HSE06@PBE gives KSbS2(001) (No. 15) (11.9 Å film) a computed band-gap energy of 2.2 eV. In experiments on bulk KSbS2 (C2/c), the band gap is 1.67 eV (polycrystal, 300 K, database entry flagged as not calculated). rSCAN predicts that GeSi2(11-20) (No. 156) (7.8 Å film, hydrogen-capped) has a valence band maximum below the vacuum level of 4.8 eV. HSE03 gives SnSi3 (No. 115) a computed band-gap energy of 0.5 eV. optB88-vdW gives a sheet of TiBr3 (R-3) (2 layers) an E_vac − E_F of 5.1 eV. DFT (PBEsol) gives Fe2Co (No. 69) a lattice parameter a of 2.788 angstrom, a lattice parameter b of 3.973 angstrom, a lattice parameter c of 11.89 angstrom, a calculated density of 8.606 g/cm3, a mean NN distance of 2.416 angstrom and a minimum interatomic distance of 2.416 angstrom. WC gives a neutral missing oxygen atom in alpha-cristobalite silica (No. 92) (24-atom cell) a computed largest spacing between adjacent energy levels near the Fermi level of 5.797 eV and a computed HOMO-LUMO energy gap ΔE_HL of 5.797 eV. In experiments on undoped SiO2 (amorphous, fused silica), the band gap is 8.9 eV. DFT (PBE) predicts that a neutral missing sulfur atom (site 1 of 5) in Cu6SeS5 (No. 156) (36-atom cell, from the pure elements) has a defect formation energy of 1.4 eV. DFT (PBE) predicts that substitutional indium on the silicon site (site 3 of 4) in Si7C6Ge (No. 44) (14.3% In) has a lattice parameter a of 3.146 angstrom, a lattice parameter b of 23.34 angstrom, a lattice parameter c of 4.741 angstrom, an average of the 4 shortest interatomic distances from the doping site of 2.242 angstrom and a relative change in volume per atom of 7.409 %. DFT (PBE) gives WC-type molybdenum mononitride(11-20) (8.6 Å film) a mean NN distance of 2.122 angstrom, a height difference between the highest and lowest nuclei in the film of 7.058 angstrom and a minimum interatomic distance of 2.081 angstrom. DFT (PBEsol) predicts that GaNbSi2(001) (No. 4) (5.0 Å film) has a mean NN distance of 2.545 angstrom, a height difference between the highest and lowest nuclei in the film of 3.518 angstrom and a minimum interatomic distance of 2.534 angstrom. DFT (PBEsol) gives the (11-20) surface of SiC (P63/mmc) (5.7 Å film) an E_vac − E_F of 6.2 eV. In the lab, SiC (hexagonal, P63mc) shows a work function of 4.4 eV (300 K). DFT (PBE) predicts that substitutional chlorine on the carbon site in Nb5C2N3 (No. 187) (1 in 8) (remark: doubtful: it includes the strain energy of another functional's geometry) has an energy of substitution of 0.2 eV.